First-principles data

At the evGW0@r2SCAN level, CsYIn2I4Br2 [P1] (+2% uniaxial strain along [001], other dimensions held) shows a calculated band gap of 4.1 eV.
At the DFT-r2SCAN level, SnGe5S2Te4 [Cm] shows an atomic volume of 27 Å3/atom.
At the MACE-MPA-0 (machine-learned potential) level, MnP-type WP [Pnma] (-2% uniaxial strain along [100]) shows an atomic volume of 14 Å3/atom. Experimentally, unstrained WP (Pnma) has a volume of 14.39 Å³/atom (diffraction).
According to DFT-r2SCAN, Hg3Zn2Al [Cmmm] has a mass density of 10.61 g/cm^3, a mean distance to the closest neighbouring atom of 2.768 angstrom, a unit-cell parameter a of 5.560 angstrom, a lattice parameter c of 2.768 angstrom and an average of the 8 shortest interatomic distances from the Hg site of 2.930 angstrom.
At the PET-MAD-S 1.6 (machine-learned potential) level, La2AlZn [Cmmm] shows a maximum zone-centre phonon frequency ω_max of the modelled cell of 195.8 cm⁻¹.
At the DFT-r2SCAN level, V2Pd5Rh [I4/mmm] (remark: doubtful) shows a mass density of 10.66 g/cm^3, a mean distance to the closest neighbouring atom of 2.698 angstrom, a unit-cell parameter a of 5.397 angstrom, a lattice parameter c of 7.885 angstrom and an average of the 12 shortest interatomic distances from the Rh site of 2.728 angstrom.
According to DFT-HSE06, Ir2RhNi [I-4m2] has a calculated band gap of 0.0 eV.
At the DFT-PBEsol level, IrAgZn4Si2 [P-6m2] shows an E_f of -0.1 eV atom⁻¹.
At the TPSS level, Cs2KLuCl6 [Fm-3m] (remark: doubtful: the result may have an error that comes from the set-up or the analysis) shows an E_f of -2.2 eV atom⁻¹.
At the DFT-r2SCAN level, L12 Mg3In (remark: without LO-TO splitting) shows a highest-frequency Γ mode without LO–TO splitting of 249 cm⁻¹.
According to DFT-r2SCAN, NaCuAsO4 [I-4] (remark: without LO-TO splitting) has a highest-frequency Γ mode without LO–TO splitting of 805 cm⁻¹.
According to DFT-r2SCAN, RbInC2O6 [R-3] has a frequency of the lowest Γ-point optical mode (negative values denote imaginary frequencies) of 74.31 cm⁻¹, an average high-frequency dielectric constant of 2.588, a n_avg (long-wavelength limit, mean over directions) of 1.609 and a linear birefringence (e-ray index minus o-ray index) of -0.203.
At the r2SCAN+D3(BJ)-ATM level, BeAg2SnTe4 [I-42m] (+1.5% shear strain between [100] and [001]) shows a density of states N(E) averaged over approximately EF ± 0.2 eV of 0.087 states/eV per atom, an elastic strain energy of 0.456 meV/atom and a τ_shear of 0.330 GPa.
According to DFT-PBEsol, La3FeBi [R3m] (+1% biaxial strain in the (0001) plane) has a frequency of the lowest Γ-point optical mode (negative values denote imaginary frequencies) of -46.75 cm⁻¹.
According to LMBJ, VBiO5 [C2/c] (on the lattice of VSbO5) has a calculated band gap of 2.5 eV.
According to DFT-HSE06, CdZnSeTe [Pmm2] (+3% biaxial strain in the (001) plane, other dimensions held) has a calculated minimum direct band gap of 1.320 eV.
At the rVV10 level, MoN2F4 [P-1] (+1.6% uniaxial strain along [100], other dimensions held) (remark: without LO-TO splitting) shows a highest-frequency Γ mode without LO–TO splitting of 2319 cm⁻¹.
According to DFT-PBEsol, Zr3ZnC [Pm-3m] has an atomic volume of 18 Å3/atom.
At the revTPSS level, In2Au2Ag [P-3m1] (remark: doubtful: it includes the strain energy of another functional's geometry) shows an E_f of -0.1 eV atom⁻¹.
According to DFT-HSE06, hexagonal Mg3BN3 (-1% biaxial strain in the (0001) plane) has a calculated band gap of 2.7 eV.
According to r2SCAN+D3(BJ), ordered In0.25Al0.75Sb [P3m1] (+3% biaxial strain in the (11-20) plane) has an atomic volume of 32 Å3/atom.
According to WC, ZrRuPdGa [F-43m] has an E_f of -0.6 eV atom⁻¹.
According to DFT-r2SCAN, Mg2ZnCdHf2O8 [Imm2] (remark: without LO-TO splitting) has a highest-frequency Γ mode without LO–TO splitting of 698 cm⁻¹.
According to DFT-PBEsol, Li6S2Se [I4/mmm] (+1.5% biaxial strain in the (001) plane) has an atomic volume of 16 Å3/atom.
According to optB86b-vdW, LaIBr2 [Cmc21] has an atomic volume of 34 Å3/atom.
At the MACE-MPA-0 (machine-learned potential) level, TaRhNiAu [I-4m2] shows a compression modulus of 252 GPa.
At the DFT-PBEsol level, YRhTe [F-43m] shows a compression modulus of 110 GPa.
At the PET-OMAD-S (machine-learned potential) level, ordered Sn0.1Ge0.3Si0.6 [Imm2] shows an atomic volume of 22 Å3/atom.
According to DFT-r2SCAN, TaIr2In [I4/mmm] has a density of states N(E) averaged over approximately EF ± 0.2 eV of 0.248 states/eV per atom, an average vF of 3.687 10⁵ m/s, an ωp ∥ c of 4.318 eV and a ρλ along the c-axis of 18.30 10⁻¹⁶ Ω m².
According to DFT (LDA), Be2Nb [P6/mmm] has an E_f of -0.2 eV atom⁻¹. As measured, Be2Nb (Fd-3m) has a formation enthalpy of -14.6 kcal/mol (298 K).
At the PET-MAD-S 1.6 (machine-learned potential) level, NaLiZrF6 [P312] (remark: without LO-TO splitting) shows a highest-frequency Γ mode without LO–TO splitting of 572 cm⁻¹.
According to PET-OMat-S (machine-learned potential), ZrTiW [Imma] has a GH of 32.21 GPa, a Hill Young's modulus EH of 89.75 GPa, a Poisson's ratio (Hill) of 0.393, a longitudinal sound velocity vl (polycrystalline) of 4.383 km/s, a polycrystalline transverse sound velocity of 1.839 km/s and a Debye temperature (elastic) of 233.0 K.